DFT results

formula & space group & case & method & remark & result & lab value \\
\hline
Mg$_8$In$_3$ & C2/m & (100) face, 9.6 Å film & TM & doubtful & density of states within about 0.2 eV of the Fermi energy 0.556 states/eV per atom & - \\
CrB-type HfAl & - & - & r2SCAN meta-GGA & - & lattice parameter a 3.239 Å; lattice parameter b 10.80 Å; unit-cell parameter c 4.275 Å; density ρ 9.122 g/cm^3; nearest-neighbor distance averaged over all atoms 2.741 Å; shortest nearest-neighbor distance 2.621 Å & a = 3.253, b = 10.822, c = 4.28 Å (on the paper's own axes), density 8.97 g/cm³ (Bf type, powder, directly measured density) \\
ScNiAl$_2$ & Cmcm & (001) face, 13.3 Å film & HSE06 hybrid DFT & - & density of states within about 0.2 eV of the Fermi energy 0.311 states/eV per atom & - \\
K$_2$SBr$_6$ & Fm-3m & - & PBEsol+D3(BJ) & - & volume 27.4 A^3/atom & - \\
NaLa2TaO6 & R3 & neutral La vacancy (site 1 of 2), 30-atom cell & HSE06 hybrid DFT & - & net spin magnetisation per cell 3 Bohr magnetons & - \\
Ti3MoC4 & R-3m & (11-20) surface, 4.6 Å film & r2SCAN meta-GGA & - & surface energy 3.62 J m-2 & - \\
Rh$_4$CuZnGa$_2$ & P4/mmm & - & r2SCAN+SOC & - & density of states within about 0.4 eV of the Fermi energy 0.594 states/eV per atom & - \\
Nb$_5$VW$_4$ & P4/mmm & (101) face, 12.5 Å film & r2SCAN meta-GGA & - & surface energy 3.28 J m-2 & - \\
ScPt2Ag & I4/mmm & neutral Pt vacancy, 32-atom cell, from the pure elements & r2SCAN meta-GGA & - & E$_f$ 2.13 eV & - \\
Nb3Ga2C & P4132 & - & r2SCAN meta-GGA & - & enthalpy of formation -0.54 eV per atom & - \\
V$_4$Ru$_3$Co & P4/mmm & Mo substitutional on Ru (8-fold site), 1 in 12 & GGA-PBEsol & - & ΔE$_{sub}$ -0.38 eV & - \\
La$_2$Pd$_4$Ga$_3$Si & C222 & neutral antisite Si on the Ga sublattice (4-fold site), 30-atom cell & GGA-PBEsol & - & density of states within about 0.4 eV of the Fermi energy 0.588 states/eV per atom & - \\
Ba$_2$Cu$_2$O$_3$ & - & slab model of the (100) surface, about 13 Å thick (on the ordered crystal's own axes), with Ca for the outermost Ba & HISS & - & valence band maximum below the vacuum level 5.53 eV & - \\
FeNi5P & P4/mmm & neutral Ni vacancy (11-fold site), 28-atom cell, from the pure elements & GGA-PBEsol & - & E$_f$ 1.60 eV & - \\
HfRu$_2$Si$_2$ & I4/mmm & Ga substitutional on Si, 1 in 10 & HSE06 hybrid DFT & - & density of states within about 0.4 eV of the Fermi energy 0.270 states/eV per atom & - \\
EuCdPb & P6$_3$mc & (11-20) face, 5.0 Å film & HSE06 hybrid DFT & - & valence band maximum below the vacuum level 3.59 eV & - \\
Ir$_3$Rh & I4/mmm & (100) face, 7.6 Å film & BEEF-vdW & - & density of states within about 0.2 eV of the Fermi energy 1.609 states/eV per atom & - \\
Sr3Al2Ge2 & Immm & - & GGA-PBEsol & - & enthalpy of formation -0.53 eV per atom & - \\
Ni6Ge2Si & P-62m & (10-10) surface, 22.2 Å film & DFT-LDA & - & vacuum work function 4.93 eV & - \\
MoCr$_2$ & Fd-3m & vanadium substitutional on Cr, 1 in 16 & r2SCAN-L & - & density of states within about 0.4 eV of the Fermi energy 1.310 states/eV per atom & - \\
TaMoTe4 & - & sheet & GGA-PBEsol & - & density of states within about 0.4 eV of the Fermi energy 0.377 states/eV per atom & - \\
MnPtF$_6$ & R-3 & (10-10) face, 4.5 Å film & r2SCAN meta-GGA & not the ground state & largest single-site spin moment (m$_{max}$) 3.269 Bohr magnetons & - \\
Zr3Zn3N & Fd-3m & - & r2SCAN-L & - & density of states within about 0.4 eV of the Fermi energy 0.648 states/eV per atom & - \\
ScNiZn3 & Pm-3m & neutral Zn interstitial, 30-atom cell & GGA-PBEsol & - & density of states within about 0.4 eV of the Fermi energy 0.452 states/eV per atom & - \\
Au3Te6BrCl2 & P1 & - & r2SCAN+D3(BJ) & - & K$_0$ 37 GPa & - \\
IrPt$_8$ & I4/mmm & (110) face, 11.7 Å film & vdW-DF-cx & - & vacuum work function 5.83 eV & - \\
Mg4Cu2Zn & R-3m & - & r2SCAN meta-GGA & - & volume 17.5 A^3/atom & - \\
MnGaSn & I4/mmm & - & r2SCAN meta-GGA & doubtful & Voigt–Reuss–Hill shear modulus 37.74 GPa; Young's modulus (Voigt–Reuss–Hill average) 93.79 GPa; second-order elastic constant C$_{11}$ 102.7 GPa; second-order elastic constant C$_{12}$ 18.14 GPa; second-order elastic constant C$_{13}$ 43.89 GPa; second-order elastic constant C$_{33}$ 152.3 GPa & - \\
SrNi4In2 & I4/mcm & (101) surface, 11.0 Å film & HSE06 hybrid DFT & - & computed bandgap energy 0.00 eV & - \\
PdAuAg$_4$ & C2/m & (010) face, 4.1 Å film & r2SCAN meta-GGA & - & vacuum work function 4.61 eV & - \\
ZrAg$_2$ & I4/mmm & - & GGA-PBEsol & - & volume 18.3 A^3/atom & - \\
Rb$_2$NiBr$_4$Cl$_2$ & I4/mmm & - & MACE-MPA-0 (machine-learned potential) & - & Voigt–Reuss–Hill shear modulus 4.58 GPa; Young's modulus (Voigt–Reuss–Hill average) 12.09 GPa; second-order elastic constant C$_{11}$ 15.14 GPa; second-order elastic constant C$_{12}$ 8.54 GPa; second-order elastic constant C$_{13}$ 8.69 GPa; second-order elastic constant C$_{33}$ 19.68 GPa & - \\